Calculated properties

- TaWAl6 (P-6m2): PET-OMat-S (machine-learned potential) frequency of the lowest Γ-point optical mode (negative values denote imaginary frequencies) -106.9 1/cm
- MnFe3 (R-3m): PET-OMat-S (machine-learned potential) bulk elastic modulus 170 GPa
- 4H-tin disulfide (P6_3mc): LDA (remark: doubtful: it includes the strain energy of another functional's geometry) ΔE relative to Fd-3m -5.02 meV/atom
- Sb4GaN5 (R3m): PET-MAD-S 1.6 (machine-learned potential) (remark: doubtful: it relaxed to a cell whose proportions differ from the given one's by over 8%) V/N 20.2 Å³ per atom
- ordered AlP0.5As0.5 (P3m1): r²SCAN frequency of the lowest Γ-point optical mode (negative values denote imaginary frequencies) 54.17 1/cm, orientationally averaged electronic relative permittivity εr,∞ 7.760
- Mo4GaSe8 (F-43m): HSE03 net magnetic moment μ 0.08 μB/atom
- ordered Cd0.75Zn0.25S (Pm), on the lattice of Cd3ZnSe4: HSE06@PBE calculated Eg 1.83 eV
- L12 TaCo3 (Pm-3m): LDA electronic density of states near the Fermi level (within about 0.2 eV) 0.954 states/eV per atom, mean carrier speed at the Fermi energy 2.671 10⁵ m/s
- SnZnO2 (P4mm): SevenNet-l3i5+D3(BJ) (machine-learned potential) frequency of the lowest Γ-point optical mode (negative values denote imaginary frequencies) 136.2 1/cm
- CuAgCl2 (P-4m2): GFN1-xTB (tight binding) (remark: doubtful: it relaxed to a cell whose proportions differ from the given one's by over 8%) frequency of the lowest Γ-point optical mode (negative values denote imaginary frequencies) 59.08 1/cm
- ScYO3 (Cm): MACE-MPA-0 (machine-learned potential) formation enthalpy -3.58 eV per atom
- Ba2CuO2Br (R-3m): PBE+U V/N 26.3 Å³ per atom [experimental value: volume 25.94 Å³/atom (diffraction)]
- GeS2, sheet: revPBE+D3(BJ) CBM depth below vacuum 3.78 eV
- In6O (R-3m): PBEsol V/N 30.4 Å³ per atom
- aluminum antimonide (Cmcm), +1.5% uniaxial strain along [010]: revPBE V/N 25.1 Å³ per atom [experimental value: unstrained AlSb (F-43m): volume 28.86 Å³/atom (diffraction)]
- CsNa7Mn2O6 (C2/m): PBE+U largest atomic spin magnetic moment 4.440 μB
- IrRh (Pmmm): r²SCAN calculated Eg 0.00 eV
- sodium antimonide (Pmm2), +2.4% uniaxial strain along [010], other dimensions held: PBEsol (remark: doubtful) electronic density of states near the Fermi level (within about 0.2 eV) 0.217 states/eV per atom, mean carrier speed at the Fermi energy 6.597 10⁵ m/s, E_strained − E_unstrained 1.954 meV/atom
- Mo3IrCuAl3 (P3m1), -2% biaxial strain in the (0001) plane: PBEsol electronic density of states near the Fermi level (within about 0.2 eV) 0.570 states/eV per atom, E_strained − E_unstrained 13.97 meV/atom, average in-plane normal stress (+ tensile, − compressive) -7.373 GPa
- hafnium germanate (R-3m): revTPSS average electron effective mass 0.35 mₑ
- RbMnPbF7 (Cmcm): PBE+U largest atomic spin magnetic moment 4.620 μB
- GeSi3C3Sn (C2): PET-OMAD-S (machine-learned potential) (remark: without LO-TO splitting) highest-frequency Γ mode without LO–TO splitting 790 1/cm
- HgBi2 (P6/mmm): PET-OMAD-S (machine-learned potential) C11 55.24 GPa, C12 57.58 GPa, C13 22.49 GPa, C33 95.61 GPa, C44 4.05 GPa
- ordered Ga0.5Al0.5Te, two-dimensional (2D) nanosheet, -0.8% biaxial strain in its plane: PBEsol (remark: doubtful) CBM depth below vacuum 3.67 eV
- ZrTiCrN3 (P3m1): PBEsol (remark: not the ground state) volumetric mass density 6.588 g/cm³, average nearest-neighbor distance 2.113 angstrom, lattice parameter a 3.066 angstrom, c-axis length 7.219 angstrom, Cr-site bond length averaged over the 6 nearest neighbours 2.070 angstrom
- NdLaSe6, two-dimensional (2D) nanosheet: r2SCAN+D3(BJ) (remark: doubtful) electronic density of states near the Fermi level (within about 0.2 eV) 0.180 states/eV per atom, spin polarization near EF 5.17 %
- CrMoN2 (P4/mmm): PBEsol volumetric mass density 7.870 g/cm³, average nearest-neighbor distance 2.089 angstrom, lattice parameter a 2.981 angstrom, c-axis length 4.179 angstrom, Mo-site bond length averaged over the 6 nearest neighbours 2.102 angstrom
- MgInAlO4 (Imma): r²SCAN V/N 11.1 Å³ per atom
- iron (Fm-3m): PBE (remark: doubtful) electronic density of states near the Fermi level (within about 0.2 eV) 1.728 states/eV per atom, mean carrier speed at the Fermi energy 3.589 10⁵ m/s, Voigt–Reuss–Hill shear modulus 170.0 GPa, aggregate Young's modulus Y (VRH) 425.9 GPa, C11 422.5 GPa, C12 218.9 GPa [experimental value: Fe (Im-3m): shear modulus 81.6 GPa (293 K); Fe (bcc, Im-3m): Young's modulus 200 GPa (average)]
- Lu2ScAlO6 (I4/m), at 16 GPa: PBEsol average electron effective mass 0.85 mₑ
- Hg6S2Se3Te (P3m1): PET-MAD-S 1.6 (machine-learned potential) bulk elastic modulus 47 GPa
- MoAl2 (I4_1/amd), +2% biaxial strain in the (001) plane: PBEsol electronic density of states near the Fermi level (within about 0.4 eV) 0.803 states/eV per atom